NaBaCoH6 (F-43m) was studied in DFT (r2SCAN), where its lattice constant a equals 7.574 Å.
Within DFT (r2SCAN), a silicon-for-arsenic substitution (Si_As) in PtPd₅As (P4/mmm) (site fraction 1/4) is found to have a lattice constant a of 3.947 Å, a lattice constant c of 6.971 Å, a mean distance from the doped site to its 8 nearest neighbours of 2.426 Å and a change in volume per atom of -0.869 %.
CuSbF₆ (Fm-3m) was studied in DFT (r2SCAN), where its lattice constant a equals 8.066 Å.
An arsenic-for-germanium substitution (As_Ge) (site 3 of 3) in ordered RhGe₀.₇₅Si₀.₂₅ (Pm) (site fraction 1/12) was studied in DFT (r2SCAN), where its lattice constant a equals 5.615 Å, its lattice constant b equals 3.296 Å, its lattice constant c equals 6.390 Å, its mean distance from the doped site to its 8 nearest neighbours equals 2.605 Å and its change in volume per atom equals 0.453 %.
Within DFT-PBEsol, a tungsten-for-iron substitution (W_Fe) in Fe₂O₃ (R-3c) (site fraction 1/16) is found to have a lattice constant a of 4.771 Å, a lattice constant c of 13.75 Å, a mean distance from the doped site to its 6 nearest neighbours of 1.948 Å and a change in volume per atom of 7.558 %.
CaPdNiP₂ (I-4m2) was studied in DFT (r2SCAN), where its lattice constant a equals 4.024 Å, its lattice constant c equals 9.531 Å, its density equals 5.749 g/cm³, its mean distance to the nearest neighbour equals 2.453 Å and its shortest distance between two atoms equals 2.227 Å.
ordered CdS₀.₅Se₀.₅ (Pmm2) was studied in DFT (r2SCAN), where its lattice constant a equals 4.248 Å, its lattice constant b equals 8.501 Å and its lattice constant c equals 11.99 Å.
A scandium-for-indium substitution (Sc_In) in rock salt InTe (site fraction 1/16) was studied in DFT (r2SCAN), where its lattice constant a equals 6.238 Å, its mean distance from the doped site to its 6 nearest neighbours equals 2.979 Å and its change in volume per atom equals 0.367 %.
Within DFT (r2SCAN), a cadmium-for-copper substitution (Cd_Cu) in CuIn₂PSe₂ (I-4m2) (site fraction 1/5) is found to have a lattice constant a of 4.198 Å, a lattice constant c of 17.58 Å, a mean distance from the doped site to its 4 nearest neighbours of 2.659 Å and a change in volume per atom of 3.340 %.
Within DFT (r2SCAN), a molybdenum-for-tungsten substitution (Mo_W) in HfWTi₂O₈ (P-4m2) (site fraction 1/4) is found to have a lattice constant a of 3.911 Å, a lattice constant c of 9.346 Å, a mean distance from the doped site to its 6 nearest neighbours of 2.052 Å and a change in volume per atom of 0.338 %.
Within DFT (r2SCAN), a silver-for-titanium substitution (Ag_Ti) in ZrTiCu (P4/nmm) (site fraction 1/8) is found to have a lattice constant a of 3.106 Å, a lattice constant c of 10.69 Å, a mean distance from the doped site to its 8 nearest neighbours of 2.750 Å and a change in volume per atom of 0.273 %.
Ga₄Al₂AsSb₅ (P1) was studied in DFT (r2SCAN), where its lattice constant a equals 6.067 Å, its lattice constant b equals 7.428 Å and its lattice constant c equals 8.578 Å.
In₂Te₅(II) was studied in rVV10, where its lattice constant a equals 16.74 Å, its lattice constant b equals 4.429 Å, its lattice constant c equals 41.20 Å, its density equals 5.749 g/cm³, its mean distance to the nearest neighbour equals 2.874 Å and its β of the conventional cell equals 100.2 °. Experiment gives In2Te5 (C2/c) a = 16.375, b = 4.33, c = 40.73 Å (powder XRD, on the paper's own axes).
PdCo₂NiGe₂ (P3m1) was studied in DFT-PBEsol, where its lattice constant a equals 3.994 Å and its lattice constant c equals 5.230 Å.
Within DFT (r2SCAN), ScAg8 (I4/mmm) is found to have a lattice constant a of 8.754 Å and a lattice constant c of 4.159 Å.
Within DFT (r2SCAN), Sr2Pd4In3Ga (P-4m2) is found to have a lattice constant a of 4.739 Å and a lattice constant c of 10.12 Å.
Ti₃S₂SeTe₃ (R3) was studied in r2SCAN+D3(BJ), where its lattice constant a equals 6.245 Å, its lattice constant c equals 18.90 Å, its density equals 5.224 g/cm³, its mean distance to the nearest neighbour equals 2.538 Å and its mean distance from Ti to its 6 nearest neighbours equals 2.614 Å.
Within DFT (r2SCAN), Ni5Ga2Si (I4/mmm) is found to have a lattice constant a of 3.640 Å and a lattice constant c of 13.51 Å.
Within r2SCAN+D3(BJ), YInSe₃ (R3m) is found to have a lattice constant a of 4.138 Å, a lattice constant c of 28.96 Å, a density of 5.111 g/cm³, a mean distance to the nearest neighbour of 2.651 Å and a mean spacing of the layers of 9.653 Å.
ordered Ta₀.₈Nb₀.₂N (Cm) was studied in DFT (r2SCAN), where its lattice constant a equals 12.61 Å, its lattice constant b equals 2.940 Å and its lattice constant c equals 5.851 Å.
An arsenic-for-selenium substitution (As_Se) (site 2 of 5) in Cd₅ZnSe₅Te (P1) (site fraction 1/10) was studied in DFT (r2SCAN), where its lattice constant a equals 4.279 Å, its lattice constant b equals 7.128 Å, its lattice constant c equals 11.51 Å, its mean distance from the doped site to its 4 nearest neighbours equals 2.549 Å and its change in volume per atom equals -0.298 %.
Within DFT (r2SCAN), a tungsten-for-scandium substitution (W_Sc) in ScZrRuIr (F-43m) (site fraction 1/8) is found to have a lattice constant a of 6.464 Å, a mean distance from the doped site to its 8 nearest neighbours of 2.749 Å and a change in volume per atom of -0.673 %.
Within hybrid DFT (HSE06), a sulfur-for-oxygen substitution (S_O) (3-fold site) in RbLiZnO₂ (C2/m) (x_S = 4.17%) is found to have a lattice constant a of 10.89 Å, a lattice constant b of 3.425 Å, a lattice constant c of 8.581 Å, a mean distance from the doped site to its 3 nearest neighbours of 2.372 Å and a change in volume per atom of 3.064 %.
Si substituting for Al (site 2 of 4) in Hf3NbAl8 (Cm) (1 in 24) was studied in DFT (r2SCAN), where its lattice constant a equals 9.021 Å, its lattice constant b equals 5.210 Å, its lattice constant c equals 9.020 Å, its mean distance from the doped site to its 6 nearest neighbours equals 2.604 Å and its change in volume per atom equals -0.627 %.